Simulation summary

rev-vdW-DF2 gives TaW3Se8 [P-6m2] (+0.8% biaxial strain in the (0001) plane) a mean atomic volume of 21 Å^3/atom.
HSE predicts that GaScAl2N4 [#119] has a mean atomic volume of 9 Å^3/atom.
As measured, SO2 (Aea2) has a volume of 18.45 Å³/atom (143 K, diffraction). PET-OMAD-S (machine-learned potential) gives sulphur dioxide (SO2) [#43] a mean atomic volume of 22 Å^3/atom.
MACE-MPA-0 (machine-learned potential) gives FePtNi14 [#38] (-0.75% biaxial strain in the (100) plane) a mean atomic volume of 11 Å^3/atom.